DFT results

At the GFN1-xTB (tight binding) level, zinc-blende Si0.5Ge0.5 (+3.38% shear deformation between [110] and [001]) shows a total energy per atom referenced to zero strain of 4.070 meV per atom and a σ_shear of 1.641 GPa.

At the r2SCAN level, WC-type niobium(III) nitride shows a volume per atom of 10.9 A^3/atom. In the lab, it shows a volume of 10.44 Å³/atom (diffraction).

According to PET-OMat-S (machine-learned potential), Nb2RbO6 [Fd-3m, no. 227] (remark: without LO-TO splitting) has a highest optical phonon frequency at Γ of 789 cm⁻¹.

According to PBEsol, Ge7C [P3m1, no. 156] has a density of states within about 0.2 eV of the Fermi energy of 0.077 states/eV per atom, a modulus of rigidity (Hill average) of 49.10 GPa, a VRH Young's modulus of 121.7 GPa, an elastic constant C11 of 138.8 GPa, an elastic constant C12 of 51.07 GPa and an elastic constant C13 of 33.60 GPa.

According to PBE+U, gaspéite (nickelous carbonate) has a volume per atom of 9.3 A^3/atom. When it is measured, the volume is 8.98 Å³/atom (diffraction).

At the PBEsol level, Heusler MnCo2Si [Fm-3m] shows a volume per atom of 10.8 A^3/atom. When MnCo2Si (Fm-3m) is measured, the volume is 11.09 Å³/atom (diffraction).

According to optB88-vdW, ZrTiNi4Si4 [Cmmm, no. 65] has a volume per atom of 13.6 A^3/atom.

At the LDA level, Mo2W2S3Te5 [Pm, no. 6] (remark: doubtful: it includes the strain energy of another functional's geometry) shows a formation enthalpy of -0.49 eV atom⁻¹.

According to LDA, elemental lead [Im-3m, no. 229] has a density of states within about 0.2 eV of the Fermi energy of 0.577 states/eV per atom and a mean Fermi speed of 13.37 10⁵ m/s.

According to SevenNet-l3i5+D3(BJ) (machine-learned potential), ordered W0.5Mo0.5Se2 [P21/m, no. 11] (+2.4% axial strain in the [100] direction) has a total energy per atom referenced to zero strain of 2.988 meV per atom and a uniaxial stress (+ tensile, − compressive) of 1.997 GPa.

At the PBEsol level, HgGe4S5 [I4/mmm] shows a density of states within about 0.2 eV of the Fermi energy of 0.160 states/eV per atom.

According to r2SCAN, Ca2TaTiO6 [Fm-3m] has a calculated Eg of 0.00 eV.

At the r2SCAN level, ScCo2 [Fd-3m] (remark: doubtful) shows a volume per atom of 13.6 A^3/atom. Experimentally, it has a volume of 13.63 Å³/atom (diffraction).

At the PET-OMAD-S (machine-learned potential) level, PbSi4Ge5 [I-4m2, no. 119] (biaxial ε∥ = +1%, (001) plane) shows a total energy per atom referenced to zero strain of 1.343 meV per atom and an average in-plane normal stress (+ tensile, − compressive) of 0.934 GPa.

At the SevenNet-l3i5 (machine-learned potential) level, V2InO4 [Fd-3m] (remark: not the ground state) shows a longitudinal acoustic velocity (polycrystalline average) of 5.706 km s⁻¹, a polycrystalline transverse sound velocity of 2.034 km s⁻¹ and an elastic Debye temperature θD of 297.6 K.

At the MACE-MPA-0 (machine-learned potential) level, ZrRbCsF6 [P-3m1, no. 164] (-0.75% axial strain in the [1-100] direction) shows a volume per atom of 20.5 A^3/atom.

According to PBE+D3(BJ), 1T-titanium(IV) selenide (biaxial ε∥ = +0.5%, (0001) plane) has a lattice strain Δd/d0 of the (0001) planes of -0.256 %.

At the GW (G0W0 from PBE) level, ordered Sn0.25Si0.75C [P-43m, no. 215] (-1.6% axial strain in the [111] direction) shows a calculated Eg of 2.36 eV.

According to r2SCAN+D3(BJ), AlAuPCl [R3m, no. 160] (remark: doubtful: it includes the strain energy of another functional's geometry) has a formation enthalpy of -0.33 eV atom⁻¹.

According to rVV10, a sheet of RhO2 (on the lattice of PtO2) has a density of states within about 0.2 eV of the Fermi energy of 1.003 states/eV per atom.

According to AM05, TaTiSi4 [F222, no. 22] has a density of states within about 0.2 eV of the Fermi energy of 0.260 states/eV per atom.

At the PBE level, CSi3 [P3m1, no. 156] shows a density of states within about 0.2 eV of the Fermi energy of 0.211 states/eV per atom and a mean Fermi speed of 5.121 10⁵ m/s.

At the optB88-vdW level, NiCo2Mn [P4/mmm, no. 123] shows a formation enthalpy of 0.01 eV atom⁻¹.

According to PBEsol, Mg2ZrSnO6 [Fm-3m] has an electron effective mass m* of 0.27 m₀.

At the SevenNet-l3i5 (machine-learned potential) level, willemite-II Si3N4 [I-43d] shows a modulus of rigidity (Hill average) of 150.8 GPa, a VRH Young's modulus of 376.9 GPa, an elastic constant C11 of 374.5 GPa, an elastic constant C12 of 189.6 GPa and an elastic constant C44 of 209.3 GPa. When Si3N4 (phase not stated) is measured, the shear modulus is 123 GPa (ceramic, hot-pressed). When Si3N4 (β, P63/m) is measured, the Young's modulus is 310 GPa (ceramic, isotropic polycrystal).

According to PBE, InCu [R-3m, no. 166] (P = 5 GPa) has a density of states within about 0.2 eV of the Fermi energy of 0.357 states/eV per atom and a mean Fermi speed of 12.06 10⁵ m/s.

According to PET-MAD-S 1.6 (machine-learned potential), ZrPN3 [Amm2, no. 38] (remark: without LO-TO splitting) has a highest optical phonon frequency at Γ of 1090 cm⁻¹.

At the PBE level, rock-salt zirconium(IV) carbide [Fm-3m, no. 225] shows an elastic constant C44 of 153.6 GPa, a ν_VRH of 0.205, a longitudinal acoustic velocity (polycrystalline average) of 8.198 km s⁻¹, a polycrystalline transverse sound velocity of 4.992 km s⁻¹ and an elastic Debye temperature θD of 697.0 K. Experiment gives it a C44 of 159.3 GPa (single crystal, 298 K, carbon-deficient, ZrC0.89 to ZrC0.94), a Poisson's ratio of 0.2, a longitudinal speed of sound of 8.24 km/s (298 K) and a Debye temperature of 700 K (from elastic constants, per gram-atom of alloy).

At the LDA level, indium(II) telluride [P-6m2, no. 187] shows a calculated minimum direct band gap of 0.176 eV. Experimentally, InTe (I4/mcm) has a band gap of 0.22 eV (polycrystal, optical absorption).

At the rSCAN level, ReSnS2Se2 [P3m1, no. 156] shows a density of states within about 0.2 eV of the Fermi energy of 0.387 states/eV per atom.

At the PBE level, a 2D form of GeBiSbTe4 shows a formation enthalpy of -0.15 eV atom⁻¹.

At the PBEsol level, a 2D form of LaCeTe6 (-1% in-plane biaxial strain) shows a total energy per atom referenced to zero strain of 3.327 meV per atom and an average in-plane stress (tensile positive) of -2.171 N/m.